## InGa5N6 (space group R3), +0.8% biaxial strain in the (11-20) plane
GLLB-SC results
CBM effective mass: 0.14 m₀

## Al2Sc3N5 (space group I4/mmm)
HSE06+D3(BJ)-ATM results
calculated E_gap: 1.15 eV

## Li5In3O4 (space group C2/m)
MACE-MPA-0 (machine-learned potential) results
remark: doubtful: it relaxed to a cell whose proportions differ from the given one's by over 8%
cell volume per atom: 15.1 Å³/atom

## AlMg (space group P2/m), -0.5% uniaxial strain along [001]
DFT (PBEsol) results
unit cell dimension a: 5.130 angstrom
lattice parameter b: 2.979 angstrom
lattice parameter c: 7.648 angstrom
ρ: 2.213 g/cm^3
mean nearest-neighbour distance: 2.895 angstrom
distance from magnesium to the closest atom in its first coordination shell: 2.903 angstrom

## cadmium manganite (CdMn2O4) (space group Fddd)
WC results
net spin moment: 0.00 μ_B/atom

## SiO2 (space group P6222), -4.5% uniaxial strain along [1-100]
non-SCC DFTB (tight binding) results
total energy per atom referenced to zero strain: 9.783 meV/atom
axial stress under uniaxial loading (tensile positive): -5.106 GPa

## ilmenite-type lithium metaarsenate (space group R-3)
DFT (PBEsol) results
cell volume per atom: 9.6 Å³/atom
experiment: volume = 9.48 Å³/atom (diffraction)

## TiVO4 (space group Cmmm), -1.6% biaxial strain in the (100) plane
MACE-MPA-0 (machine-learned potential) results
cell volume per atom: 10.3 Å³/atom

## zinc-blende SiGe (space group F-43m), +5.4% shear strain between [110] and [001]
GFN1-xTB (tight binding) results
remark: doubtful: the gap is so narrow that the bands may be crossed or inverted
calculated E_gap: 0.09 eV
experiment: Si0.5Ge0.5 (alloy, amorphous): optical gap = 1.45 eV (film, hydrogenated a-Si,Ge:H, about 50 at.% Ge, glow discharge, Tauc plot)

## TiSi6C7 (space group R3m), +0.75% biaxial strain in the (0001) plane
DFT (PBEsol) results
cell volume per atom: 10.8 Å³/atom

## Pd2Co3 (space group I4/mmm), spins alternating (100) planes
DFT (PBEsol) results
cell volume per atom: 12.1 Å³/atom

## α-titanium nitride bromide
WC results
remark: doubtful
direction-averaged hole mass mh (harmonic mean): 0.281 m₀